Compound; Space group; Case; Theory; Remark; Result; experimental value
Sc2AlN3; Immm; (010) surface, 8.9 Å film; PBE; -; VBM depth below vacuum 3.83 eV; -
(10-10)-oriented Be2GaTi3 surface; P-3m1; film thickness 11.0 Å; r2SCAN; -; vacuum work function 3.56 eV; -
(010)-oriented Al2GeSiO7 surface; Cm; film thickness 11.8 Å; LDA; -; electron affinity 4.45 eV; -
HfZrN2; P-6m2; -; PBE; -; "N(E) within ~0.2 eV of E_F 0.281 states/eV per atom; G_Hill 157.0 GPa; isotropic Young's modulus in the Voigt–Reuss–Hill (VRH) scheme 390.6 GPa; elastic constant C11 499.0 GPa; elastic constant C12 140.6 GPa; elastic constant C13 119.7 GPa"; -
MgAl3B8; P6/mmm; -; PBEsol; doubtful; N(E) within ~0.4 eV of E_F 0.115 states/eV per atom; -
kyanite (Al2SiO5); P-1; Cd substituting for Al (site 3 of 4), 1 in 8; TPSS; -; "net magnetic moment of the simulation cell (spin only) 1 μ_B; maximum site-projected spin moment 0.211 μ_B"; -
Ta2C; -; (11-20) slab, thickness: approx. 8 Å; PBEsol; -; N(E) within ~0.2 eV of E_F 0.829 states/eV per atom; -
ZnSiPAs; R3m; (11-20) surface, 5.8 Å film; PBEsol; -; electron affinity 4.94 eV; -
(110)-oriented MgHfN2 surface; I-42d; film thickness 3.4 Å; HSE06@PBE; -; electron affinity 2.40 eV; -
Ta2AsP; Imm2; -; PBE; -; "lattice parameter a 3.378 Å; unit cell dimension b 3.418 Å; c-axis length 11.59 Å; crystal density 11.61 g/cc; mean distance to the closest neighbouring atom 2.559 Å; shortest interatomic distance 2.530 Å"; -
(100)-oriented TaNb3V2C6 surface; C2/m; film thickness 4.6 Å; r2SCAN; -; specific surface energy 3.24 J m-2; -
Sc2InN3; P-3m1; neutral vacant Sc site (Va_{Sc}), biaxially strained by +3% in the (0001) plane ({111} in cubic notation), cell of 24 atoms, elemental reference states; PBE; doubtful: it includes the strain energy of another functional's geometry; defect formation enthalpy ΔH_f 8.76 eV; -
NbSiC2; P3m1; -; LDA; -; "lattice parameter a 3.174 Å; c-axis length 10.84 Å"; -
(110)-oriented Rb2BrI surface; P4/mmm; film thickness 14.2 Å; HSE06@PBE; -; calculated minimum direct band gap 5.025 eV; -
IrCoNiSi6; I4mm; -; PBE; -; N(E) within ~0.2 eV of E_F 0.277 states/eV per atom; -
LiAg; P4/mmm; -; PET-OMat-S (machine-learned potential); -; V/N 16.1 Å³ per atom; LiAg (Pm-3m): volume 15.90 Å³/atom (diffraction)